Simulation summary

Calculations on P on the N site (PN) (site 1 of 4) in GaAl2N3 in No. 12 (sublattice concentration 1/18) with r2SCAN yield a substitution energy E_sub of 5.42 eV.

Calculations on Bi substituting for Sc (site 2 of 2) in Sc3S4 in Cmmm (1 in 12) with v2-sregTM yield an electronic DOS in a window of about ±0.4 eV centered on the Fermi energy of 0.328 states/eV per atom.

With r2SCAN+SOC, we obtain for SrO3 (010) in No. 41 (t_film = 12.9 Å) an electron affinity (EA) of 1.83 eV.

Calculations on RbK2IrH6 in No. 225 with BEEF-vdW yield a computed width of the largest electronic gap close to EF of 3.387 eV and a computed energy gap between occupied and unoccupied states of 3.387 eV.

With r2SCAN, we obtain for the (100) surface plane of NaAuO2 (sodium aurate) in No. 63 (t_film = 9.0 Å) an ionization potential (IP) of 4.79 eV.

Calculations on In4GaAs5 in No. 82 with HSE06 yield a computed lowest direct bandgap of 0.513 eV and a hole eff. mass (directional harmonic avg.) of 0.074 m₀. When Ga0.2In0.8As (alloy, F-43m) is measured, the band gap is 0.51 eV (film, 300 K, direct, epitaxial single crystal on (100) GaAs, n = 1e17 to 1e18 cm-3, electroreflectance).

With HSE06, we obtain for TiTaB3 in No. 63 a computed E_gap of 0.00 eV.

Calculations on pyroxene-type BiGaO3 (001) (t_film = 9.9 Å) with r2SCAN+SOC (remark: doubtful: it includes the strain energy of another functional's geometry) yield a surface energy γ of 1.39 J m⁻².

With MACE-MPA-0 (machine-learned potential), we obtain for YHOSe (010) in No. 11 (t_film = 9.9 Å) a surface energy γ of 0.62 J m⁻².

With HSE06, we obtain for La3P2 in No. 166 a computed E_gap of 0.00 eV.

Calculations on FeF2 (iron difluoride) in No. 60 with BEEF-vdW (remark: not the ground state) yield a largest local spin magnetic moment μ_spin of 3.686 Bohr magnetons. Experimentally, FeF2 (rutile, P42/mnm) has an ordered moment of 3.93 μB (single crystal, for Fe, high-energy nonresonant magnetic x-ray diffraction).

With PBEsol, we obtain for PdRhSe3 (10-10) in No. 148 (t_film = 3.7 Å) a surface energy γ of 0.46 J m⁻².

With PBEsol, we obtain for a neutral Na vacancy (VNa) (site 2 of 2) in Na2ScCrSe4 in No. 10 (calculated in a cell of 32 atoms) (remark: doubtful: the moment doesn't fit the electron count, so bands are partly filled on this k-mesh) a cell spin magnetic moment of 11.3 Bohr magnetons and a largest local spin magnetic moment μ_spin of 2.864 Bohr magnetons.

With r2SCAN+SOC, we obtain for La6GeSe5 (010) in No. 12 (t_film = 6.4 Å) (remark: doubtful) an electron work function of 2.31 eV.

Calculations on Mn2FePtNi4 in No. 2 with PBEsol yield a total magnetic moment per atom of 1.26 μB per atom.

With HSE06, we obtain for a neutral Si-on-Ge antisite in Zn2GeSiN4 in I-42m (40-atom cell, from the pure elements) a ΔEf of -2.17 eV.

With r2SCAN, we obtain for MgCd3Se4 in No. 215 a VRH Poisson's ratio of 0.361, a polycrystalline longitudinal sound velocity of 3.815 km s⁻¹, a polycrystalline shear wave velocity of 1.780 km s⁻¹ and a θD^el of 196.1 K.

With SOGGA, we obtain for velikite (Cu2HgSnS4) a computed E_gap of 0.00 eV. In experiments on it, the band gap is 0.83 eV (powder, UV/Vis/NIR diffuse reflectance).

With HSE06, we obtain for Hf3WC4 in No. 12 an electronic DOS in a window of about ±0.2 eV centered on the Fermi energy of 0.242 states/eV per atom.

Calculations on Ta2CrS5Se in Cm with rVV10 yield a minimum optical phonon frequency ω_min at the Γ point (imaginary modes negative) of 88.25 cm^-1.

Calculations on Si on the Sn site (SiSn) in Cu2ZnSnS4 (copper zinc tin sulphide) in No. 82 (20% Si doping) with HSE06 yield a computed width of the largest electronic gap close to EF of 1.623 eV and a computed energy gap between occupied and unoccupied states of 1.623 eV.

Calculations on Hg on the Ga site (HgGa) (5-fold site) in Ca2CuGa3Al4 in No. 21 (sublattice concentration 1/9) with PBEsol yield an electronic DOS in a window of about ±0.4 eV centered on the Fermi energy of 0.281 states/eV per atom.

Calculations on neutral antisite S on the Pt sublattice (SPt) (next to 4 Se and 2 Te) in Pt4SSe5Te2 in No. 6 (24-site supercell, all Δμ = 0 relative to the elemental phases) with r2SCAN+D3(BJ) yield a ΔEf of 2.18 eV.

Calculations on Y6MoSb2 (10-10) in No. 189 (t_film = 14.0 Å) with PBEsol+DMFT yield a maximum long-time d-shell magnetic moment in the paramagnetic phase of 0.053 Bohr magnetons, a largest instantaneous d-electron local moment of 1.825 Bohr magnetons and a quasiparticle mass enhancement of 1.014.

Calculations on a neutral native Bi interstitial (Bi_i) in NaLi2BiBr6 in No. 146 (40-site supercell, all Δμ = 0 relative to the elemental phases) with HSE06 (remark: doubtful: it includes the strain energy of another functional's geometry) yield a ΔEf of 2.81 eV.

With PBEsol, we obtain for delafossite PdCoO2 in R-3m an electronic DOS in a window of about ±0.4 eV centered on the Fermi energy of 0.319 states/eV per atom.

With PBEsol, we obtain for a neutral Ta vacancy (Vac_Ta) (site 1 of 3) in Ta4Nb3VC8 in No. 10 (calculated in a cell of 32 atoms) an electronic DOS in a window of about ±0.4 eV centered on the Fermi energy of 0.364 states/eV per atom.

Calculations on a neutral native Pt interstitial (Pt_i) in Sr4PtAg in No. 123 (calculated in a cell of 24 atoms) with r2SCAN yield a displacement d_max of the most displaced host atom of 3.780 angstrom.

Calculations on MgCd3Pt6Si2 in No. 160 with N12 (remark: doubtful: it includes the strain energy of another functional's geometry) yield an enthalpy of formation of -0.59 eV per atom.

Calculations on Se on the N site (SeN) in CuPN2 in No. 122 (sublattice concentration 1/20) with MACE-MPA-0 (machine-learned potential) yield a substitution energy E_sub of 2.94 eV.

With HSE06, we obtain for neutral antisite Mo on the Br sublattice (MoBr) in Mo3S3Br in No. 148 (28-site supercell, all Δμ = 0 relative to the elemental phases) (remark: doubtful: it includes the strain energy of another functional's geometry) a ΔEf of 4.90 eV.

Calculations on the (100) surface of LaPtInGa2 in P4/nmm (4.4 Å film) with r2SCAN yield a surface energy γ of 1.07 J m⁻².